Calculated properties

Q: What does hybrid DFT (HSE06) give for L12 TiPt3 [Pm-3m] (+2% uniaxial strain along [111])?
A: The average volume per atom is 15 Å³/atom.
Experimentally, unstrained TiPt3 (Pm-3m) has a volume of 14.80 Å³/atom (diffraction).

Q: What does PET-OMat-S (machine-learned potential) give for MgAuZn2 [I-4m2, #119]?
A: The formation energy from the elements is -0.3 eV per atom.

Q: What does MS0 give for Ag2CdGeTe4 [I-42m, #121]?
A: The calculated band gap is 0.0 eV.

Task: estimate the PET-OMat-S (machine-learned potential) result for CsRbLi2Te2 [P4mm, #99].
Answer: lowest zone-center optical phonon frequency (negative if imaginary) 51.59 cm-1, lattice thermal conductivity (κxx + κyy + κzz)/3 at 300 K 0.911 W/(m·K), 300 K lattice thermal conductivity (LTC) transverse to the c axis 1.129 W/(m·K), κL,c(300 K) 0.475 W/(m·K) and average lattice thermal conductivity of the isotopically pure crystal at 300 K 0.920 W/(m·K)

Task: estimate the optB88-vdW result for In3GaNAs3 [P3m1, #156].
Answer: lowest zone-center optical phonon frequency (negative if imaginary) 36.13 cm-1

Q: What does DFT (PBEsol) give for MoPt5 [P2/m]?
A: The calculated band gap is 0.0 eV.

Q: What does DFT (r2SCAN) give for La2S3 [C2/m, #12]?
A: The Hill shear modulus is 22.73 GPa, the aggregate Young's modulus Y (VRH) is 57.46 GPa, the Poisson's ratio (Voigt–Reuss–Hill average) is 0.264, the polycrystalline longitudinal sound velocity is 4.249 km s⁻¹ and the shear sound speed (polycrystalline) is 2.406 km s⁻¹.

Task: estimate the optB86b-vdW result for Cd2Sn2AsP2Sb [C2] (remark: doubtful: it includes the strain energy of another functional's geometry).
Answer: formation energy from the elements 0.0 eV per atom

Q: What does PET-OMat-S (machine-learned potential) give for W2N [Pmmn, #59]?
A: The average volume per atom is 12 Å³/atom.

Task: estimate the BLYP result for ZnGaSn [Fmmm, #69].
Answer: DOS near EF (about ±0.2 eV) 0.378 states/eV per atom

Task: estimate the hybrid DFT (HSE06) result for Tl3In2I5 [C2/m, #12].
Answer: calculated band gap 2.3 eV

Q: What does N12 give for AuBO2 [C2/m, #12] (on the lattice of AgBO2)?
A: The calculated band gap is 1.3 eV.

Task: estimate the WC result for Ti2PdAu [Fm-3m, #225].
Answer: DOS near EF (about ±0.2 eV) 1.638 states/eV per atom and average vF 2.745 10⁵ m/s

Q: What does DFT (PBEsol) give for NbCu2Al [P4mm, #99]?
A: The DOS near EF (about ±0.2 eV) is 0.345 states/eV per atom, the average vF is 5.949 10⁵ m/s, the Hill shear modulus is 68.31 GPa, the aggregate Young's modulus Y (VRH) is 179.3 GPa, the elastic tensor component C11 is 238.8 GPa and the elastic tensor component C12 is 108.9 GPa.

Task: estimate the r2SCAN+rVV10+SOC result for PtZnAu2 [I4/mmm, #139] (remark: doubtful: it includes the strain energy of another functional's geometry).
Answer: formation energy from the elements -0.2 eV per atom

Q: What does DSH give for 1T-HfS2 [P-3m1] (+1% uniaxial strain along [1-100])?
A: The calculated band gap is 1.9 eV.
When unstrained HfS2 (P-3m1) is measured, the band gap is 1.9 eV.